DFT results

1. orthorhombic FeB (space group Cmcm, #63), under +6.75% shear between [100] and [001]: r2SCAN+rVV10 total magnetic moment per atom 0.95 Bohr magnetons per atom; vs experiment: FeB (Pnma): net moment = 0.55 μB/atom (from magnetic isotherms, on a polycrystal)
2. orthorhombic TaWV2S8 (space group Pmm2, #25), (010) plane strained biaxially by +1.6%: r2SCAN+D3(BJ) total magnetic moment per atom 0.21 Bohr magnetons per atom